Computed values

r²SCAN run on YP₅O₁₄ [Pnma, #62] finished: calculated E_g (direct) = 6.49 eV
r²SCAN, quasi-harmonic to first order run on beta-K2SO4-type Ba₂SiO₄ finished: mean linear thermal expansion coefficient at room temperature from r2SCAN = 14.5 ×10⁻⁶ K⁻¹, mean linear CTE (300–1000 K, r2SCAN) = 15.5 ×10⁻⁶ K⁻¹, r2SCAN-calculated mean Grüneisen constant at room temperature = 1.69, (∂P/∂T)_V at room temperature (r2SCAN) = 3.34 MPa/K
r²SCAN run on CaIn₅O₈ [F4̄3m, #216] finished: rms Fermi velocity = 6.38 10⁵ m/s
MPB, on r²SCAN with the gap of HSE06 run on Ag₂MgGeTe₄ [I4̄, #82] finished: short-wavelength limit of anomalous group-velocity dispersion in a waveguide = 1436 nm
r²SCAN run on Sc₂Se [Pnma, #62] (remark: the magnetic order is undecided) finished: largest local moment = 0.19 μB, μ_0M_s = 0.12 T, absolute DOS spin polarization at E_F = 20 %, lowest energy among non-FM spin configurations, referenced to FM = 3 meV per magnetic atom
r²SCAN+U run on rutile-type CoF₂ finished: net magnetic moment μ = 0.00 μB/atom
an optimally tuned hybrid (PBE-based, with a spin-orbit correction) run on Mg2CdS3 [Fdd2] finished: calculated smallest vertical gap minus fundamental gap at the optimally tuned hybrid level = 0.00 eV
r²SCAN run on Li₂Cu₇Ga₃ [I4/mmm, #139] finished: unscreened plasma frequency ω_p from the r²SCAN functional = 7.98 eV, electrical resistivity of a square nanowire 8 nm wide at room temperature (r2SCAN) = 15.1 uOhm cm, phonon-limited resistivity at 77 K from the Ziman formula (r2SCAN) = 1.30 uOhm cm, Drude mean free time of electrons at room temperature from the r2SCAN functional = 10.9 fs, temperature coefficient of the phonon-limited resistivity at room temperature in r2SCAN = 0.356 % per K, resistivity anisotropy ρ_max/ρ_min (r2SCAN) = 1.35
HSE run on Ba₂YInTe₅ [Cmc2₁, #36] finished: calculated E_g (direct) = 1.47 eV, mass per unit volume = 5.58 g/cc, energy relative to the most stable decomposition products = 2 meV per atom; vs lab value: band gap = 1.36 eV (powder, diffuse reflectance)
a fit to the RPA's screening (on r²SCAN's bands) run on BaGa₂SiSe₆ [P1, #1] finished: range-separation parameter μ = 1.20 Å⁻¹
r²SCAN+rVV10 run on hexagonal BaTiS₃ [P6₃/mmc, #194] finished: E_f = -1.97 eV/atom
r²SCAN+U run on IrVO₅ [Pnma, #62] finished: modulus of rigidity = 50 GPa, modulus of elasticity in tension = 128 GPa
Boltzmann equation in the hybrid HSE06 run on SrZnFe(PO₄)₂ [P1̄, #2], temperature: 300 finished: mean relative phonon linewidth at room temperature (BTE, HSE06) = 3.08 %, HSE06 BTE fraction of phonon thermal conductivity arising from intermode tunneling at room temperature = 18.37 %
Boltzmann equation in r²SCAN run on Ga₂Ge₂O₇ [C2/c, #15] finished: fractional contribution of intermode tunnelling to κ_ph at room temperature from the phonon Boltzmann equation in r2SCAN = 6.03 %, max/min LTC anisotropy at room temperature (DFT-r2SCAN + BTE) = 1.23, lattice contribution to the thermal conductivity along the least conducting axis at room temperature, calculated by solving the BTE with the r²SCAN functional = 6.91 W/m·K, average frequency-normalised phonon linewidth at room temperature (Boltzmann transport, r2SCAN) = 1.98 %, average lattice thermal conductivity at room temperature (r2SCAN) = 7.8 W/m·K
Boltzmann equation in r²SCAN+rVV10, with Zn's mass set to 107.9 run on ZnInAlS₄ [I4̄, #82], temperature: 300, mass of: Zn, mass: 107.9 finished: directionally averaged κ_L at room temperature from the r2SCAN phonon BTE with one element's mass altered = 9.78 W/m·K, lattice thermal conductivity along the most conductive direction at room temperature (BTE, r2SCAN, atomic mass of one element changed) = 10.70 W/m·K, minimum over directions of the lattice thermal conductivity κ_l at room temperature from r2SCAN Boltzmann transport with mass substitution on one element = 9.33 W/m·K, κ_lat anisotropy ratio (max/min) at room temperature from the r2SCAN phonon BTE with mass substitution on a single element = 1.15, orientationally averaged lattice thermal conductivity κ_l at room temperature with monoisotopic elements and mass substitution on one species (Peierls–Boltzmann equation, r2SCAN) = 10.11 W/m·K, r²SCAN BTE mode-averaged phonon linewidth normalized by frequency at room temperature with mass substitution on one element = 1.25 %
r²SCAN run on Mg3BiSb [P3m1], (11-20) surface finished: specific surface energy = 0.56 J/m2
HSE run on rhombohedral BiFeO₃ [R3c, #161] finished: calculated E_g (direct) = 3.48 eV, calculated band gap including spin-orbit coupling = 3.39 eV
r²SCAN run on RuIr2Te6 [C2/m] (remark: without scattering by electrons; metallic, and in good metals electrons carry most of the heat; the lattice part leaves out scattering by electrons, so may be too high) finished: lattice contribution to the thermal conductivity along a at room temperature (Boltzmann transport, r2SCAN functional) = 10.12 W/m·K, κ_L along b at room temperature (r2SCAN, phonon BTE) = 24.74 W/m·K, r2SCAN BTE lattice thermal conductivity along c at room temperature = 7.87 W/m·K, Tr(κ_L)/3 of the isotopically pure material at room temperature (BTE, r2SCAN functional) = 15.10 W/m·K, largest principal value of the r2SCAN BTE lattice thermal conductivity tensor at room temperature = 24.74 W/m·K
r²SCAN run on Ti₄V₃(010) slab [P2₁/m, #11] finished: work function φ = 4.32 eV
r²SCAN run on FeAl [P4/mmm] finished: mass per unit volume = 5.44 g/cc, energy relative to the most stable decomposition products = 45 meV per atom, E_coh = 4.33 eV/atom, density of states at the Fermi level = 0.50 per eV per atom; vs lab value: FeAl (Pm-3m): density = 5.56 g/cm³
r²SCAN run on TiTaN [P3m1] finished: compression modulus = 249 GPa
r²SCAN+rVV10 run on Ag₇Sn [Fm3̄m, #225] finished: net magnetic moment μ = 0.00 μB/atom
r²SCAN run on Tb₂PbN [P6₃/mmc, #194] finished: lowest principal value of ρ_e-ph at room temperature from the r2SCAN functional = 19.31 uOhm cm
GGA-PBEsol run on SrCo2In9 [P6/mmm] finished: compression modulus = 64 GPa
r²SCAN+rVV10 run on Tl₂Hg₃Te₄ [C2/c, #15] finished: volume = 32.2 Å³ per atom; vs lab value: volume = 31.42 Å³/atom (293 K, diffraction)
r²SCAN+rVV10 run on Bi₂In₂Se₅(0001) slab [P3̄m1, #164] finished: specific surface energy = 0.14 J/m2
Boltzmann equation in r²SCAN run on LaPdSbO6 [P312] finished: fractional contribution of intermode tunnelling to κ_ph at room temperature from the phonon Boltzmann equation in r2SCAN = 1.60 %, lattice thermal conductivity anisotropy κ_max/κ_min at room temperature (r2SCAN) = 1.45, r2SCAN phonon thermal conductivity κ_ph in the direction of poorest heat conduction at room temperature = 7.03 W/m·K, average frequency-normalised phonon broadening at room temperature at the r2SCAN level = 0.9 %, average κ_L at room temperature (BTE, r2SCAN) = 9.13 W/m·K
r²SCAN+rVV10 run on PbCl2-type ThS₂(001) slab finished: specific surface energy = 0.87 J/m2
r²SCAN run on Y₂W₂O₉(010) slab [P2₁/c, #14] finished: specific surface energy = 0.92 J/m2
PBE0 run on BaSr₂O₃ [P3̄m1, #164] finished: ε_s = 24.9
r²SCAN+rVV10 run on SrPd2Bi2 [P21/m] finished: E_f = -0.63 eV/atom
r²SCAN run on Ta₂Ge [Pnma, #62] finished: volume = 16.8 Å³ per atom